DFT-PBE predicts that Al₂AsBi (P3m1) (remark: without LO-TO splitting) has a highest-frequency Γ mode without LO–TO splitting of 338 cm-1.

SevenNet-0+D3(BJ) (machine-learned potential) predicts that MgCdGa4O8 (F-43m) has a formation energy per atom of -1.98 eV per atom.

vdW-DF-C09 predicts that PbSiSb₂ (R3m) has a formation energy per atom of 0.30 eV per atom.

PBE0 gives AlN (F-43m) (-1% biaxial strain in the (111) plane) a theoretical direct band gap of 6.151 eV. Measurements on AlN (F-43m) find a smallest direct gap of 5.93 eV (film, spectroscopic ellipsometry).

PET-MAD-S 1.6 (machine-learned potential) predicts that Ga₂MgAs₂ (R-3m) has a second-order elastic constant C44 of 31.63 GPa.

DFT-PBE gives ZrN (P6₃/mmc) (remark: doubtful) an average band velocity magnitude at EF of 4.622 10⁵ m/s.

rev-vdW-DF2 gives BP (P-6m2) a lowest ω_opt(Γ) (< 0 if imaginary) of 40.80 cm-1.

DFT-r2SCAN gives WSi₂ (Fm-3m) (remark: doubtful) an average band velocity magnitude at EF of 5.081 10⁵ m/s.

PBE0@PBE gives ZnPbS₂ (P-6m2) (at 1.5 GPa) a theoretical direct band gap of 2.341 eV.

DFT-PBEsol predicts that HfGeO₄ (R-3m) (remark: doubtful) has a mh* (harmonic average over directions) of 2.312 m0.

GW (G0W0@PBE) predicts that rutile-type CaBr₂ (+2% uniaxial strain along [110]) has a theoretical direct band gap of 6.759 eV.

DFT-PBEsol gives AlMn₃ (I4/mmm) (-1% biaxial strain in the (001) plane) a theoretical band gap of 0.00 eV.

DFT (LDA) gives Sc2GeSiO7 (Cm) (-1.6% biaxial strain in the (001) plane) a theoretical direct band gap of 4.610 eV.

DFT-PBE predicts that SnSi₂Ge₃ (Cm) (remark: doubtful: it includes the strain energy of another functional's geometry) has a formation energy per atom of 0.09 eV per atom.

DFT-PBE predicts that V₂C (P-3m1) has a cell volume per atom of 11.0 A^3/atom. In experiments on V2C (Pbcn), the volume is 10.99 Å³/atom (diffraction).

PET-MAD-S 1.6 (machine-learned potential) gives a sheet of Al2BN3 (+1% biaxial strain in its plane) an elastic strain energy of 5.908 meV atom⁻¹ and a mean in-plane 2D stress (positive = tensile) of 2.522 N/m.